First-principles data

| formula | space group | method | remark | result | experiment |
|---|---|---|---|---|---|
| TiIrBe2 | #225 | PBE | - | volume 11.4 Å³ per atom | - |
| UCN | #12 | r2SCAN | - | volume 13.4 Å³ per atom | - |
| LiAuI4 | #14 | optB86b-vdW | - | volume 32.9 Å³ per atom | volume 33.09 Å³/atom (diffraction) |
| PdTiTeO6 | #149 | r2SCAN | - | density 5.93 g/cm³; energy above competing phases 60 meV/atom; cohesive energy 4.72 eV/atom | - |
| MnIrP | #129 | r2SCAN | - | net moment 0.00 μB per atom | - |
| Pt4Si3P2S3 | #146 | HSE06 | - | energy of formation -0.83 eV per atom | - |
| BiTh2O2 | I4/mmm | HSE06 | - | net moment 0.20 μB per atom | - |
| AgTe2Br | #14 | r²SCAN+rVV10 | - | net moment 0.00 μB per atom | - |
| Ti2PTe2 | #164 | r²SCAN+D4 | - | energy of formation -1.05 eV per atom | - |
| LiAlSi2N4 | Pc | PBE | - | density 3.06 g/cm³; cohesive energy 5.59 eV/atom | - |
| LiYZr2O6 | #31 | r2SCAN | - | energy of formation -3.51 eV per atom | - |
| Ba2MnNbO6 | #139 | r²SCAN+rVV10 | - | net moment 0.00 μB per atom | - |
| LaNiGa2 | #63 | r²SCAN+rVV10 | - | shear modulus 35 GPa; Young's modulus 93 GPa | - |
| PbEu3Te4 | Pmmm | r²SCAN+rVV10 | the magnetic order is undecided | net moment 2.62 μB per atom | - |
| KSb | #14 | HSE06 | - | calculated least direct gap 1.26 eV | band gap 0.9 eV |
| KLaN2H2 | I4/mcm | HSE06 | - | energy of formation -0.56 eV per atom | - |
| pyrite-type lead dioxide | #205 | r2SCAN | - | mass that the first step gives off as O2 4.5 % | - |
| CuFeO2 (cuprous ferrite) | #122 | r²SCAN+U | - | net moment 0.00 μB per atom | CuFeO2 (delafossite, rhombohedral, R-3m): saturation moment per atom 1.25 μB (powder, in a saturating field, 8 K, pulsed-field magnetization) |
| CaZnSn | #186 | r2SCAN | - | volume 23.6 Å³ per atom | volume 23.86 Å³/atom (diffraction) |
| Rb2PdI2Br4 | #139 | HSEsol | - | calculated band gap 0.77 eV | - |
| TlPb2Te4 | #166 | r²SCAN+rVV10 | - | energy of formation -0.34 eV per atom | - |
| NaRh2GeAs | #62 | PBEsol | - | density 7.17 g/cm³; states at Fermi level 0.27 per eV per atom | - |
| RbIrTe2 | #166 | r2SCAN | - | calculated band gap 1.10 eV | - |
| Mn3RhO6 | #1 | r²SCAN+U | - | volume 10.4 Å³ per atom | - |
| ZnTiN2 (zinc titanium nitride) | #156 | r²SCAN, on the structure from HSE06 | - | electronic permittivity in r2SCAN 10.62 | - |
| Rb2CoO3 | #12 | r²SCAN+rVV10 | - | largest atomic moment 2.74 μB; magnetisation 0.00 T; lead of parallel spins over the best other order -382.6 meV per magnetic atom | - |
| (H3O)Br·H2O | P-1 | r²SCAN+rVV10 | - | density 2.28 g/cm³; energy above competing phases 8 meV/atom; cohesive energy 3.28 eV/atom | HBr(H2O)2 (solid, P21/c): density 2.11 g/cm³ (258 K) |
| Ga2HfO5 | #63 | r2SCAN | - | net moment 0.00 μB per atom | - |
| Ca3Fe2O5Br2 | #139 | r²SCAN+rVV10 | - | volume 15.5 Å³ per atom | - |
| Cs3AgSn4 | Imm2 | r2SCAN | - | net moment 0.00 μB per atom | - |
| KNaSO4 | #9 | r2SCAN | - | energy of formation -1.99 eV per atom | - |
| CsVF4 | P4/mmm | r²SCAN+U | - | energy of formation -3.22 eV per atom | - |